SbB3O6 in P1; DFT-PBE; formation enthalpy -2.11 eV per atom
B₂O₃ in #167; DFT-PBE; theoretical Eg (direct) 4.51 eV
rubidium rhodium oxide Rb₄RhO₅ in #79; DFT-r2SCAN; formation enthalpy -1.21 eV per atom
FePO₄ in #15; r2SCAN+U; mean atomic volume 13.3 A^3/atom; vs experiment: FePO4 (P3121): volume 13.62 Å³/atom (173 K, diffraction)
beta-MoO₃, spin-paired calculation; r2SCAN+U; theoretical band gap Eg 2.25 eV; vs experiment: MoO3 (α): band gap 3.0 eV (approximate, reported values vary from 2.7 to 3.2 eV)
LiMgPdSn-type TiVCrAl; r2SCAN+rVV10; formation enthalpy -0.27 eV per atom
Ca₂TiSiO₆ in #14; DFT-HSE06; theoretical Eg (direct) 4.47 eV; theoretical density 4.16 g/cc; ΔE vs. competing phases 87 meV per atom
SbSeI in #216; DFT-r2SCAN; theoretical density 4.89 g/cc; ΔE vs. competing phases 20 meV per atom; cohesive energy per atom 2.45 eV per atom; vs experiment: SbSeI (Pnma): density 5.88 g/cm³ (298 K, X-ray)
NiCuAl3 in P3m1; DFT-PBEsol; formation enthalpy -0.43 eV per atom
calcium iron sulfide CaFe₂S₄ in #15; DFT-r2SCAN; mean atomic volume 23.5 A^3/atom
barium chromium nickel arsenide Ba₂Cr₃NiAs₄ in #2; DFT-r2SCAN; theoretical density 5.83 g/cc; cohesive energy per atom 3.79 eV per atom; electronic DOS g(EF) 0.53 per eV per atom
BiSc4Te3 in P-6m2, no spin; DFT-r2SCAN; theoretical band gap Eg 0.00 eV
iron nickel phosphide Fe₃NiP₂ in #31; DFT-PBE; formation enthalpy -0.50 eV per atom
LiBaI3 in R-3c; DFT-HSE06; theoretical band gap Eg 4.08 eV
quartz-type BPO₄; the Bethe-Salpeter equation (on r2SCAN's bands); BSE binding energy of the lowest singlet exciton 1.163 eV; splitting between the lowest singlet and the first non-dark singlet 78 meV; E(S1) − E(T1) 471.4 meV
V-Cr-Rh compound VCrRh₆ in #225; DFT-r2SCAN; saturation magnetic polarisation Js 0.19 T; modulus of the electron spin polarization P(EF) 22 %; energy of the lowest non-ferromagnetic order relative to the ferromagnetic state 160 meV per magnetic atom